Computed values

Compound  Symmetry  System  Method  Calculated band gap [eV]  experimental value
BaSrLaBiO6  P-1, #2  -  HSE06  3.56  -
AgMg2InS4  Pmn21  -  DD-RSH-CAM with spin-orbit coupling  3.70  -
tetragonal SrTiO3  I4/mcm  -  HSE06  3.40  band gap 3.22 eV (perovskite, single crystal, 8 K, photoluminescence)
ordered Cd0.5Zn0.5SnSb2  I-4, #82  start: HSE06  GW (G0W0@HSE06)  0.35  -
Ca2ScGaO5  Ima2, #46  -  DD-RSH-CAM with spin-orbit coupling  6.00  -
Na2TiTe3  C2/m  -  r²SCAN+rVV10  0.42  -
RbCu2I3  Pnma, #62  -  HSE06  3.51  -
Sc15In32AlO72  P3, #143  -  HSE06  3.97  -